Simulation summary

With r2SCAN, we obtain for rhombohedral Sr$_2$Ni$_{15}$Cu$_2$ [R-3m] a magnetic moment of 0.44 μB per atom.
With r2SCAN, we obtain for hexagonal MnInO$_3$ [P6$_3$cm] a density of 6.29 g/cm³, an energy above competing phases of -9 meV/atom and a cohesive energy of 4.80 eV/atom.
Calculations on Lu2RuB6 [Pbam] with r2SCAN yield a calculated band gap of 0.00 eV.
Calculations on hexagonal RbFeO$_2$ [P-62c] with r2SCAN yield a largest atomic moment of 3.51 μB, a magnetisation of 0.00 T and a lead of parallel spins over the best other order of -416.3 meV per magnetic atom. Measurements on RbFeO2 (Pbca) find an ordered moment of 3.925 μB (for Fe, neutron powder diffraction).